Cs15KTa8I48 (space group F-43m) by r²SCAN+rVV10 -> B0 14 GPa
nickel pyrovanadate (space group P2_1/c, monoclinic) by r²SCAN+U -> volume per atom 11 Å³/atom [experiment: volume 11.33 Å³/atom (diffraction)]
BaCuSe2 (space group P4/nmm) by r²SCAN+rVV10 -> volume per atom 25 Å³/atom
LiSc3Pt4(104) surface (space group P4/mmm, tetragonal) by r²SCAN+rVV10 -> E_surf 1.6 J/m2
ThCr2Si2C(101) surface (space group P4/mmm, tetragonal) by r²SCAN+rVV10 -> E_surf 2.1 J/m2
germanium diselenide (space group P4_2/nmc, tetragonal) by r²SCAN+rVV10 -> volume per atom 26 Å³/atom
KSi2N3 (space group Cmc2_1, orthorhombic) by r²SCAN -> volume per atom 11 Å³/atom
W4B3 (space group C2/m), (112) surface by r²SCAN -> work function φ 4.6 eV